formula	space group	measured	method	formation energy [eV per atom]
TiCl4	P21/c	-	rev-vdW-DF2	-1.75
HoFeO3 (holmium iron oxide)	Pnma	formation enthalpy -1389 kJ/mol (compiled experimental thermochemistry)	r2SCAN0	-3.07
CuSe3Br	Pmna	-	LAK	-0.21
Na2ZnGe2Se6	I4/mcm	-	DFT-r2SCAN	-0.73
LiGaSe2	Pna21	-	r2SCAN+rVV10	-1.04
BiTaO4	Pnna	-	r2SCAN0	-2.42
pyrope (Mg3Al2Si3O12)	-	formation enthalpy -6285 kJ/mol (pyrope, 298.15 K)	r2SCAN+D3	-3.16
tetragonal KO2	-	formation enthalpy -283 kJ/mol, or -0.978 eV/atom (298 K)	r2SCAN+D3	-0.99